First-principles data

At the DFT-HSE06 level, a Fe-on-Ir substitution in D019 Ir₃Mo (substitution level 1/18) shows a DOS near EF (about ±0.4 eV) of 0.435 states/eV per atom, a DOS spin polarization near EF of -1.60 %, a net spin magnetization integrated over the cell of 1.665 Bohr magnetons and a largest local magnetic moment (spin contribution) of 3.151 Bohr magnetons.

At the SOGGA11 level, a neutral K vacancy defect (site 2 of 2) in Ta₂ZrK₃O₉ (space group P-3m1, #164) (45-atom host supercell) shows a DOS near EF (about ±0.4 eV) of 0.485 states/eV per atom.

At the DFT-PBEsol level, Pt substituting for Fe in hcp Fe (space group P63/mmc) (1 in 36) (remark: doubtful: it relaxed to a cell whose proportions differ from the given one's by over 8%) shows a DOS near EF (about ±0.4 eV) of 1.222 states/eV per atom, a DOS spin polarization near EF of 0.82 %, a net spin magnetization integrated over the cell of 1.487 Bohr magnetons and a largest local magnetic moment (spin contribution) of 1.004 Bohr magnetons.

According to HSE12, the Zn₂Ni₃Mn (10-10) surface (space group P-3m1, #164) (10.4 Å slab) (remark: doubtful: it includes the strain energy of another functional's geometry) has an E_surf of 1.81 J m-2.

At the rev-vdW-DF2 level, a Zn-on-In substitution in InAu₂Hf (space group Fm-3m, #225) (substitution level 1/8) shows a DOS near EF (about ±0.4 eV) of 0.289 states/eV per atom.

At the DFT-HSE06 level, ZnPt₂Y (space group P4/mmm, #123) shows a DOS near EF (about ±0.4 eV) of 0.196 states/eV per atom.

At the MACE-MPA-0 (machine-learned potential) level, Si substituting for Sb in InSbTe2 (space group P4/mmm) (1 in 8) shows a substitutional energy of 0.50 eV.

At the DFT-r2SCAN level, an Au-on-Zn substitution (site 2 of 5) in Zn₇NiCa₂ (space group C222, #21) (substitution level 1/21) shows an a-axis length of 5.741 angstrom, a length of lattice vector b of 5.791 angstrom, a c-axis lattice parameter of 10.80 angstrom, an average distance from the impurity site to the 4 nearest atoms of 2.596 angstrom and a per-atom volume change ΔV/V0 of 0.621 %.

According to DFT-HSE06, the NiAs-type NbS (11-20) surface (6.5 Å slab) has a calculated band gap of 0.00 eV.

At the PBEsol+DMFT level, the CoCrTi₂ (1 1 0) surface (space group Fm-3m, #225) (4.2 Å slab) shows a largest local d moment surviving at long times in the paramagnet of 2.509 Bohr magnetons and an instantaneous d-shell moment (maximum over sites) of 3.044 Bohr magnetons.

According to DFT-HSE06, the (010) surface of RhNi3Si2 (space group Pmc21) (6.9 Å film) has a calculated band gap of 0.00 eV.

According to HSEsol, the Cu₂SiS₃ (1 0 0) surface (space group Cmc2₁, #36) (16.2 Å slab) has a calculated minimum direct energy gap of 2.960 eV. As measured, bulk Cu2SiS3 (Cc) has a band gap of 2.56 eV (powder).

At the DFT-r2SCAN level, a neutral Ni self-interstitial in NiTi₄Zr₃Si₈ (space group Pm, #6) (32-atom host supercell) shows a maximum atomic displacement in the host lattice of 1.283 angstrom.

At the DFT-HSE06 level, the VK₂Br₆ (1 1 1) surface (space group Fm-3m, #225) (11.7 Å slab) (remark: doubtful) shows a calculated band gap of 1.67 eV.

At the PET-OMat-S (machine-learned potential) level, Al₃Zr₂ (space group Fdd2, #43) shows a formation energy per atom of -0.53 eV per atom. As measured, Al3Zr2 (Fdd2) has a formation enthalpy of -298 kJ/mol (orthorhombic Al3Zr2 type (oF40), 298 K, solution calorimetry in liquid Al).

According to DFT-PBEsol, ZnPdZrMg (space group F-43m, #216) has a DOS near EF (about ±0.2 eV) of 0.504 states/eV per atom, a Fermi velocity averaged over the Fermi surface of 3.851 10⁵ m/s, a GH of 45.02 GPa, an aggregate Young's modulus Y (VRH) of 119.4 GPa, an elastic modulus C11 of 147.9 GPa and an elastic modulus C12 of 97.57 GPa.

At the vdW-DF2 level, an Ir-on-In substitution in epsilon-In₂S₃ (substitution level 1/12) shows a calculated HOMO-LUMO gap of 0.160 eV.

According to DFT-PBEsol, the Mo₈WNb₂ (0 0 1) surface (space group C2/m, #12) (6.8 Å slab) has an electron work function of 3.81 eV.

At the DFT-PBEsol level, the PtTa (1 1 0) surface (space group P4/mmm, #123) (13.8 Å slab) shows a DOS near EF (about ±0.2 eV) of 0.784 states/eV per atom.

At the HISS level, AlGa₂Zr (space group I-4m2, #119) shows a calculated band gap of 0.00 eV.

According to DFT-HSE06, a neutral Hf-on-Y antisite in YHf2N3 (space group Immm) (30-atom cell) has a DOS near EF (about ±0.4 eV) of 0.232 states/eV per atom.

At the PET-OMat-S (machine-learned potential) level, a neutral Pt vacancy in Ir3PtAl4 (space group P4/mmm) (32-atom cell, from the pure elements) shows a formation enthalpy of 1.65 eV.

At the DFT-HSE06 level, the MnAgBr₃ (1 1 0) surface (space group C2/m, #12) (11.5 Å slab) (remark: doubtful: the result may have an error that comes from the set-up or the analysis) shows a largest local magnetic moment (spin contribution) of 4.670 Bohr magnetons.

At the DFT-PBEsol level, an Au-on-Al substitution in Al₂ZnO₄ spinel (space group Fd-3m, #227) (substitution level 1/16) shows a calculated HOMO-LUMO gap of 0.653 eV.